Cd3HgZn2Te6 in P3m1 | SCAN+rVV10 (remark: doubtful: it includes the strain energy of another functional's geometry) | ΔE<sub>f</sub> -0.37 eV/atom
orthorhombic silver indium selenide, (100) facet, d<sub>slab</sub> = 14.6 Å | HISS | calculated bandgap 1.81 eV [experiment: bulk AgInSe2 (chalcopyrite, I-42d): band gap 1.24 eV (direct)]
Sn5SiGe4 in Cm | HSE06 | density of states within about 0.4 eV of the Fermi energy 0.042 states/eV per atom
Pd<sub>6</sub>AuCu<sub>2</sub>Sn<sub>3</sub> intermetallic in Pmmm | MS0 | density of states within about 0.4 eV of the Fermi energy 0.421 states/eV per atom
MnRuIrGe in F-43m, (110) surface, 4.2 Å film | r2SCAN+rVV10 (remark: doubtful) | calculated bandgap 0.00 eV
V<sub>5</sub>Co<sub>8</sub> intermetallic in R-3m | PET-OMat-S (machine-learned potential) | ΔE<sub>f</sub> -0.09 eV/atom
magnesium rhodium arsenide Mg<sub>4</sub>Rh<sub>7</sub>As<sub>6</sub> in Im-3m, Mn<sub>Mg</sub> center, sublattice concentration 1/8 | optB88-vdW (remark: doubtful: it includes the strain energy of another functional's geometry) | ΔE<sub>sub</sub> 1.45 eV
AlB<sub>3</sub>PSb<sub>2</sub>As in Pm | LAK | density of states within about 0.4 eV of the Fermi energy 0.031 states/eV per atom
scandium tin oxide Sc<sub>3</sub>SnO in C2/m, Bi<sub>Sn</sub> center, sublattice concentration 1/6 | r2SCAN | density of states within about 0.4 eV of the Fermi energy 0.741 states/eV per atom
CoFe2Se4 in C2/m, (010) surface, 5.2 Å film | BEEF-vdW | workfunction 5.15 eV
potassium mercury chloride K<sub>2</sub>HgCl<sub>4</sub> in C2/m, (010) facet, d<sub>slab</sub> = 10.4 Å | HSE06 | ionisation energy 7.87 eV
nickel in R-3m, (0001) facet, d<sub>slab</sub> = 12.0 Å | r2SCAN | magnetic moment per atom 0.76 μB/atom
copper iridium sulfide CuIrS<sub>2</sub> in P2<sub>1</sub>/m, Ir<sub>S</sub><sup>×</sup> center (site 2 of 2), calculated in a cell of 32 atoms | r2SCAN | total spin magnetic moment of the cell 1 μB | largest on-site spin moment 0.605 μB
HgZn2S3 in Fdd2, (010) surface, 5.9 Å film | r2SCAN | E<sub>surf</sub> 0.42 J m⁻²
HfPt3Pd4 in Immm | SevenNet-l3i5 (machine-learned potential) | min. optical phonon freq. at Γ (imag. as negative) 79.94 cm-1
BaPt<sub>2</sub>Al<sub>2</sub> intermetallic in P4/nmm | r2SCAN | lattice parameter a 4.477 Å | c-axis lattice parameter 10.50 Å
IrCo<sub>14</sub>Pt intermetallic in P4/mmm, Ir<sub>Co</sub><sup>×</sup> center (site 3 of 5), pure-element reservoirs, 32-atom supercell | r2SCAN (remark: doubtful: it includes the strain energy of another functional's geometry) | ΔE<sub>f</sub> 0.81 eV
ScAgGa intermetallic in P31m | PBEsol | density of states within about 0.4 eV of the Fermi energy 0.504 states/eV per atom
magnesium zinc oxide MgZn<sub>4</sub>O<sub>5</sub> in R3m, N<sub>O</sub> center (site 2 of 5), sublattice concentration 1/20 | HSE06 | calculated widest gap in the density of states around E<sub>F</sub> 2.160 eV | calculated energy of the lowest unoccupied state relative to the highest occupied state 0.000 eV [experiment: Mg0.2Zn0.8O (wurtzite, P63mc): band gap 3.58 eV (film, 300 K, UV-Vis transmittance and reflectance)]
Cd3ZnSe4 in P-43m, Al substituting for Zn, 1 in 4 | r2SCAN | ΔE<sub>sub</sub> 0.50 eV
Ni2Si in Fm-3m, (111) surface, 9.1 Å film | vdW-DF3-opt1 (remark: doubtful: it includes the strain energy of another functional's geometry) | E<sub>surf</sub> 1.69 J m⁻²
In<sub>2</sub>Ga<sub>3</sub>AsSb<sub>4</sub> in Imm2, (100) facet, d<sub>slab</sub> = 8.7 Å | WC | calculated minimum direct energy gap 0.632 eV
Ti3CrCuTe8 in R3m | SevenNet-l3i5 (machine-learned potential) | volume 26.9 Å³ per atom
Rb<sub>2</sub>Na<sub>2</sub>Pb<sub>4</sub>Sb<sub>3</sub>As in Cm | r2SCAN | longitudinal wave velocity of the polycrystalline aggregate 2.541 km s⁻¹ | polycrystalline transverse sound velocity 1.426 km s⁻¹ | θ<sub>D</sub> from elastic constants 143.6 K
tetra-auricupride (AuCu), Y<sub>Au</sub> center, sublattice concentration 1/16 | r2SCAN | ΔE<sub>sub</sub> -0.89 eV
Ti<sub>5</sub>Co<sub>6</sub>Zn intermetallic in Immm, (001) facet, d<sub>slab</sub> = 6.2 Å | r2SCAN (remark: doubtful) | density of states within about 0.2 eV of the Fermi energy 0.846 states/eV per atom | spin polarization near E<sub>F</sub> -16.74 % | largest on-site spin moment 1.226 μB
TaWGeSi<sub>3</sub> in P4mm, Nb<sub>W</sub> center, sublattice concentration 1/4 | PET-OMat-S (machine-learned potential) | ΔE<sub>sub</sub> -0.58 eV
ditantalum silicide in I4/mcm | r2SCAN | density of states within about 0.4 eV of the Fermi energy 0.538 states/eV per atom
V2CrS6 in C2/m, sheet, 1 layer | r2SCAN+D3(BJ) | ΔE<sub>f</sub> -0.92 eV/atom
rubidium sodium sulfide RbNaS in P4/nmm, Pb<sub>Na</sub> center, sublattice concentration 1/8 | PET-OMat-S (machine-learned potential) | ΔE<sub>sub</sub> 2.34 eV
tantalum niobium indium carbide TaNbInC in P-6m2, (11-20) facet, d<sub>slab</sub> = 7.9 Å | r2SCAN+SOC (remark: doubtful: it includes the strain energy of another functional's geometry) | E<sub>surf</sub> 2.35 J m⁻²
Sc4Zn in I4/mmm | rev-vdW-DF2 | density of states within about 0.2 eV of the Fermi energy 1.498 states/eV per atom